When Na2Ta4O11 (R-3c) is measured, a = 6.209, c = 36.619 Å (natrotantite). r2SCAN predicts that Na2Ta4O11 in R-3c has a lattice constant a of 6.212 Å and a lattice constant c of 36.685 Å.
HSEsol predicts that trirutile-type magnesium tantalate has an energy of formation of -3.0 eV/atom.
BLYP predicts that green phase BaTm₂CuO₅ has an energy of formation of -2.8 eV/atom.
r2SCAN+rVV10 gives K₃Cr₂P₃S₁₂ in P2₁/c, no. 14 (remark: in its own antiferromagnetic order) a net moment of 0.0 μB/atom.
Experiment gives Cs2HgSe2 (Pbam) an optical gap of 3.0 eV (at an unstated temperature, by diffuse reflectance, on a powder). PBE0 predicts that Cs₂HgSe₂ in Pbam, no. 55 has a calculated band gap of 3.5 eV.
As measured, Ti2O3 (R-3c) has a = 5.157, c = 13.61 Å (corundum, 296 K, X-ray diffraction). r2SCAN predicts that corundum-type Ti2O3 in R-3c has a lattice constant a of 5.102 Å and a lattice constant c of 13.787 Å.
Measurements on MnSn2 (I4/mcm) find an ordered moment of 2.3 μB (tetragonal, for Mn, neutron diffraction). r2SCAN0 predicts that manganese distannide in I4/mcm, no. 140 has a spin moment of Mn of 4.24 μB.
PBEsol gives inverse Heusler Fe₂CoGa an energy of formation of -0.2 eV/atom.
Experiment gives Ru3Sn7 (Im-3m) a volume of 20.46 Å³/atom (293 K, diffraction). HSE06 gives Ru₃Sn₇ in Im-3m, no. 229 a volume of 20 Å³/atom.
HSE06, corrected for spin-orbit coupling predicts that LaSbS₂Br₂ in P2₁/c, no. 14 has a calculated band gap of 3.1 eV.
In the lab, Li2WO4 (R-3) shows a = 14.361, c = 9.602 Å (phenakite type, single crystal, X-ray diffraction). BLYP gives lithium tungsten oxide-I a lattice constant a of 14.654 Å and a lattice constant c of 9.767 Å.
In experiments on Cs3Bi2Br9 (P-3m1), the optical gap is 2.66 eV (powder, diffuse reflectance). HSE06 gives cesium bismuth bromide in P-3m1, no. 164 a calculated least direct gap of 3.33 eV.